Simulation summary

Calculations on NiCo2NbSi2 (Pmn2_1, orthorhombic) with DFT (PBE) yield a V/N of 12.4 Å³ per atom.
With DFT (r2SCAN), we obtain for zinc-blende ZnSe (F-43m) (+3% biaxial strain in the (001) plane, other dimensions held) an E_strain of 15.45 meV/atom and a ⟨σ∥⟩ (tension positive) of 3.804 GPa.
With DFT (PBEsol), we obtain for zinc-blende InSb (F-43m) (-2% biaxial strain in the (111) plane) an E_strain of 8.612 meV/atom and a ⟨σ∥⟩ (tension positive) of -1.915 GPa.
With GW (G₀W₀@PBE), we obtain for GaZnInO4 (R3m) a computed VBM–CBM gap of 2.87 eV. Measurements on GaZnInO4 (R-3m) find a band gap of 3.27 eV (powder, optical gap).
With RPBE, we obtain for CdRbF3 (Pm-3m, cubic) (ε_biax = -0.75% in the (110) plane) a computed direct band gap of 4.333 eV.
With SevenNet-l3i5 (machine-learned potential), we obtain for SnSi2Ge3 (I-4m2, tetragonal) (remark: without LO-TO splitting) an ω_max(Γ) of 337 cm⁻¹.
Calculations on YAgO2 (P6_3/mmc, hexagonal) (ε_biax = -0.5% in the (11-20) plane) with DFT (PBEsol) yield an E_strain of 0.703 meV/atom and a ⟨σ∥⟩ (tension positive) of -1.241 GPa.
Calculations on InBPSb (R3m) with PET-OMat-S (machine-learned potential) yield a bulk modulus B of 68 GPa.
Calculations on Ge2SSe (Pm, monoclinic) with HSE06@PBE yield a computed VBM–CBM gap of 1.57 eV. In experiments on Ge2SSe (alloy, Pnma), the band gap is 1.38 eV (polarised absorption and photoreflectance).
Calculations on Sn3SSe5 (P3m1, trigonal) with DFT-LDA yield a reciprocal of the direction-averaged inverse hole effective mass of 0.548 m_e.
With DFT (PBEsol), we obtain for Al2Ga2PAs3 (Cm, monoclinic) a cell parameter a of 13.16 Å, a b-axis lattice constant of 3.973 Å, a c-axis length of 6.874 Å, a ρ of 4.214 g cm⁻³, a ⟨dNN⟩ of 2.409 Å and a lattice parameter β (conventional cell) of 100.1 °.
With MACE-MPA-0 (machine-learned potential), we obtain for Ni2Pt2SiGe3 (Pm, monoclinic) a bulk modulus B of 134 GPa.